DFT results

formula; symmetry; case; theory; volume [Å³ per atom]; experimental value
AgCs2SbI6; P4/mmm, no. 123; +3.6% biaxial strain in the (100) plane; PBEsol; 44; -
InGaSe2; P-6m2; -; PBE+D3(BJ); 27; -
AlSc4N5; R-3m, no. 166; -; PBE; 11; -
rutile HfO2; -; at 12 GPa; PBE; 12; HfO2 (P21/c) at ambient pressure: volume 11.53 Å³/atom (diffraction)
BiSr; Cmcm, no. 63; at 1.5 GPa; PET-OMAD-S (machine-learned potential); 34; -
WMgSr2Se6; I4/m, no. 87; -; PBEsol; 25; -
Y3GeN3O2; Fmm2, no. 42; +1.5% biaxial strain in the (001) plane; PBEsol; 13; -
SrVPb2; I4/mmm; -; PBEsol; 28; -
AgMg14Sb; P-6m2, no. 187; -2% uniaxial strain along [0001]; SevenNet-l3i5 (machine-learned potential); 22; -
Sr2SnTiO6; Pmm2; -; PBEsol; 13; -
Al2Ga3AsSb4; Cm, no. 8; -3% biaxial strain in the (001) plane; PBEsol; 27; -
GeSn3Si2N8; C2; -1.5% biaxial strain in the (001) plane; PBEsol; 12; -
ZnSn2CuO4; P4mm, no. 99; at 2 GPa; r2SCAN+D3(BJ); 14; -
Nb5Ta3P8; P3m1, no. 156; -; PBEsol; 16; -
Ge5Si7; Cm, no. 8; -1% biaxial strain in the (001) plane; PBEsol; 21; -
GeSiN2O; P21; +1% biaxial strain in the (100) plane; MACE-MPA-0 (machine-learned potential); 13; -